Measurements on NbN (phase not stated) find a work function of 3.92 eV. the delta′-NbN (11-20) surface (space group P63/mmc) (4.5 Å film) was studied in PBE, where its work function equals 3.96 eV. the orthorhombic MoW2Si6 (001) surface (space group C222) (13.2 Å film) was studied in r2SCAN+D3(BJ), where its E_surf equals 2.58 J m-2. In the lab, GeS (Pnma) shows an electron affinity of 4.11 eV (photoemission ionisation energy minus band gap). Within PBEsol, the rhombohedral GeS (11-20) surface (space group R3m) (9.4 Å film) is found to have an electron affinity of 4.03 eV. Rb substituting for Cs in CsHg2 (space group Fd-3m) (1 in 8) was studied in PET-OMAD-S (machine-learned potential), where its ΔE_sub equals -0.01 eV.